First-principles data

In experiments on Mn2O3 (Pbca), the ordered moment is 3.5 μB (for Mn, 2 K, neutron powder diffraction). Within HSE06 hybrid DFT, α-Mn2O3 in Ia-3 is found to have a highest spin magnetic moment among all atomic sites of 3.614 Bohr magnetons.
Co6N in P-31m (no spin) was studied in DFT-LDA, where its DOS within ~0.2 eV of E_F equals 2.446 states/eV per atom.
MoSnPtS6 in P3m1 was studied in rev-vdW-DF2, where its average volume per atom equals 19.8 Å³ per atom.
Within r2SCAN+D3(BJ), C12H8N2O4 in P-1 (at 1 GPa) (remark: doubtful) is found to have an orientationally averaged effective hole mass (harmonic average) of 5.574 mₑ.
Within DFT-LDA, TaSi7C8 in P3m1 (remark: doubtful: it includes the strain energy of another functional's geometry) is found to have an E_form of -0.15 eV/atom.
Pd4NiAgIn6 in I4/mmm was studied in r2SCAN meta-GGA, where its E_form equals -0.37 eV/atom.
Within SevenNet-l3i5 (machine-learned potential), TiInF6 in R-3 (remark: doubtful: it relaxed to a cell whose proportions differ from the given one's by over 8%) is found to have a G_VRH of 17.22 GPa, a polycrystalline Young's modulus (Hill) of 45.71 GPa, a C11 of 67.12 GPa, a C12 of 26.20 GPa, a C13 of 39.04 GPa and a C33 of 54.18 GPa.
Si2H8N2 in P2_1/c (at a pressure of 2 GPa) was studied in rVV10, where its theoretical bandgap equals 2.65 eV.
PtAgF4 in C2/m was studied in DFT (PBEsol), where its E_form equals -1.04 eV/atom.
Pt7Ni in Fm-3m (-1% [111] uniaxial strain) was studied in r2SCAN meta-GGA (remark: doubtful), where its average volume per atom equals 14.8 Å³ per atom.
Within r2SCAN meta-GGA, Nb7C2N5 in Immm (ε_biax = +2% in the (010) plane) is found to have an average volume per atom of 11.2 Å³ per atom.
Within MACE-MPA-0 (machine-learned potential), Cu2HfSSe2 in C2/m is found to have a G_VRH of 20.39 GPa, a polycrystalline Young's modulus (Hill) of 52.99 GPa, a ν (Hill average) of 0.300, a longitudinal sound speed in the polycrystalline material of 3.290 km/s, a polycrystalline shear wave velocity of 1.759 km/s and a θ_D from elastic constants of 212.7 K.
Measurements on C29H23OP (Cc) at ambient pressure find a volume of 10.57 Å³/atom (273 K, diffraction). C29H23OP in Cc (at a pressure of 1 GPa) was studied in r2SCAN+D3(BJ), where its average volume per atom equals 9.3 Å³ per atom.
Ti7C2N5 in C2/m (at a pressure of 8 GPa) was studied in r2SCAN meta-GGA, where its theoretical bandgap equals 0.00 eV.
Within DD-RSH-CAM, Bi2WO6 in Aea2 (ε_biax = -2% in the (100) plane) is found to have a theoretical minimum direct band gap of 3.936 eV.
TiNbNi2Zn2 in P-3m1 was studied in v2-sregTM, where its DOS within ~0.2 eV of E_F equals 0.475 states/eV per atom.
URu2Si2 in I4/mmm was studied in HISS (remark: not the ground state), where its net magnetic moment μ equals 0.40 μ_B/atom.
Cd7Cu in Cmmm was studied in PET-MAD-S 1.6 (machine-learned potential), where its average volume per atom equals 20.3 Å³ per atom.
Within DFT (PBEsol), Sr2TiRuO6 in Fm-3m is found to have an average volume per atom of 11.8 Å³ per atom.
Within LAK, Zn2CdS3 in Cmc2_1 is found to have an orientationally averaged effective hole mass (harmonic average) of 0.518 mₑ.
Ag3PSe4 in Pmn2_1 (ε_biax = +0.8% in the (100) plane) was studied in r2SCAN meta-GGA, where its average volume per atom equals 24.5 Å³ per atom.
Within BEEF-vdW, Mo2Se3Te in P-1 (P-1-type order, 46% pairs of dissimilar atoms) is found to have a DOS within ~0.4 eV of E_F of 0.310 states/eV per atom.
C2H7N3S2 in P-1 (at 1 GPa) was studied in rVV10, where its effective mass of electrons equals 1.63 mₑ.
Ge6Se5Te in C2/m (ε_biax = -2% in the (010) plane) was studied in r2SCAN meta-GGA, where its distance from germanium to the furthest atom in its first coordination sphere equals 3.090 Å.